{"compound": "YTaO4", "space_group": "P-4m2", "method": "PBEsol", "lattice constant a [Å]": 3.553, "lattice constant c [Å]": 5.339, "density [g/cm³]": 8.225, "mean distance to the nearest neighbour [Å]": 2.094, "shortest distance from Ta to another atom [Å]": 2.018, "experiment": "YTaO4 (phase not stated): density 7.5 g/cm³ (Nb-activated phosphor)"}
{"compound": "NiVFeO4", "space_group": "Cc", "method": "PBE+U", "lattice constant a [Å]": 8.466, "lattice constant b [Å]": 8.577, "lattice constant c [Å]": 5.996, "β of the conventional cell [°]": 134.4}
{"compound": "cubic In2Ge2O7", "system": "+2.4% uniaxial deformation along [111]", "method": "PBE", "lattice constant a [Å]": 9.891, "density [g/cm³]": 6.688, "mean distance to the nearest neighbour [Å]": 1.970, "shortest distance from Ge to its first shell of neighbours [Å]": 1.893, "longest distance from Ge to its first shell of neighbours [Å]": 1.957}
{"compound": "RuNiSnSi", "space_group": "Pmn21", "system": "(100) biaxial strain, ε = +2.4%", "method": "PBE", "lattice constant a [Å]": 3.571, "lattice constant b [Å]": 6.426, "lattice constant c [Å]": 5.657, "density [g/cm³]": 7.843, "mean distance to the nearest neighbour [Å]": 2.417, "shortest distance from Ru to its first shell of neighbours [Å]": 2.362}
{"compound": "Co3Se4", "space_group": "C2/m", "method": "PBEsol", "lattice constant a [Å]": 11.53, "lattice constant b [Å]": 3.518, "lattice constant c [Å]": 6.051, "density [g/cm³]": 7.643, "mean distance to the nearest neighbour [Å]": 2.344, "β of the conventional cell [°]": 119.3, "experiment": "a = 12.1, b = 3.57, c = 6.18 Å (powder, diffraction, on the paper's own axes); Co3Se4 (bornhardtite, Fd-3m): density 6.17 g/cm³"}
{"compound": "gupeiite (Fe3Si)", "method": "PBE", "lattice constant a [Å]": 5.600, "density [g/cm³]": 7.399, "mean distance to the nearest neighbour [Å]": 2.425, "shortest distance from Si to its first shell of neighbours [Å]": 2.425, "longest distance from Si to its first shell of neighbours [Å]": 2.425, "experiment": "a = 5.64 Å, density 7.15 g/cm³ (gupeiite)"}
{"compound": "In2GaAl2P5", "space_group": "Cm", "system": "(001) biaxial strain, ε = -3%", "method": "PBE", "lattice constant a [Å]": 12.91, "lattice constant b [Å]": 3.893, "lattice constant c [Å]": 9.898, "density [g/cm³]": 3.819, "mean distance to the nearest neighbour [Å]": 2.391, "shortest distance from Al to its first shell of neighbours [Å]": 2.340}
{"compound": "orthorhombic PtGe", "system": "(001) biaxial strain, ε = -2.4%", "method": "PBEsol", "lattice constant a [Å]": 5.603, "lattice constant b [Å]": 3.613, "lattice constant c [Å]": 6.261, "density [g/cm³]": 14.03, "mean distance to the nearest neighbour [Å]": 2.472, "shortest distance from Ge to its first shell of neighbours [Å]": 2.472, "experiment": "PtGe (Pnma): a = 5.75, b = 3.72, c = 6.11 Å (powder, X-ray diffraction, on the paper's own axes)"}
{"compound": "CaFeNbO5", "space_group": "Cc", "method": "PBE+U", "lattice constant a [Å]": 6.889, "lattice constant b [Å]": 9.231, "lattice constant c [Å]": 7.680, "β of the conventional cell [°]": 115.1}
{"compound": "MnTe", "space_group": "Cmcm", "system": "-1.2% uniaxial strain along [010]", "method": "PBEsol", "lattice constant a [Å]": 3.904, "lattice constant b [Å]": 7.302, "lattice constant c [Å]": 5.800, "density [g/cm³]": 7.332, "mean distance to the nearest neighbour [Å]": 2.732, "shortest distance from Te to its first shell of neighbours [Å]": 2.732, "experiment": "unstrained MnTe (α, NiAs type, P63/mmc): density 6.062 g/cm³ (298 K, X-ray unit cell volume)"}
{"compound": "ReSb4", "space_group": "P-1", "system": "(100) biaxial strain, ε = -1%", "method": "PBEsol", "lattice constant a [Å]": 6.367, "lattice constant b [Å]": 6.982, "lattice constant c [Å]": 7.028, "density [g/cm³]": 8.704, "mean distance to the nearest neighbour [Å]": 2.640, "shortest distance from Re to its first shell of neighbours [Å]": 2.617}
{"compound": "MoFeGa2Ge2", "space_group": "P-4m2", "method": "LDA", "lattice constant a [Å]": 3.973, "lattice constant c [Å]": 5.766, "density [g/cm³]": 7.962, "mean distance to the nearest neighbour [Å]": 2.492, "shortest distance from Fe to its first shell of neighbours [Å]": 2.549, "longest distance from Fe to its first shell of neighbours [Å]": 2.810}